Q: What does r2SCAN meta-GGA give for orthorhombic calcium zirconate (Pnma)?
A: The atomic volume is 12.9 Å3/atom.
Experiment gives it a volume of 12.87 Å³/atom (diffraction).

Task: estimate the optB88-vdW result for tetragonal zinc selenide (P42/mnm).
Answer: calculated lowest direct bandgap 1.271 eV
Experiment gives ZnSe (F-43m) a band gap of 2.8 eV (bulk).

Q: What does DFT (PBEsol) give for rhombohedral La2PdZnO6 (R-3)?
A: The lowest optical-branch frequency at the BZ center (negative for an imaginary mode) is 38.49 cm-1.

Task: estimate the MN12-SX result for tetragonal SrMg2Bi2 (I4/mmm) ((001) biaxial strain, ε_∥ = +2%, ε_⊥ = 0).
Answer: calculated lowest direct bandgap 0.737 eV

Task: estimate the r2SCAN meta-GGA result for tetragonal Ca4In (I4/m).
Answer: formation energy from the elements -0.24 eV/atom

Q: What does r2SCAN meta-GGA give for trigonal BaLa2O3 (P-3m1)?
A: The atomic volume is 18.2 Å3/atom.

Q: What does PET-MAD-S 1.6 (machine-learned potential) give for tialite (aluminum titanate) (+1.5% equibiaxial strain in (100))?
A: The strain energy is 4.016 meV per atom and the mean in-plane normal stress in the tension-positive convention is 4.052 GPa.

Task: estimate the r2SCAN meta-GGA result for rhombohedral AuSiAs (R3m).
Answer: static ε_r 11.8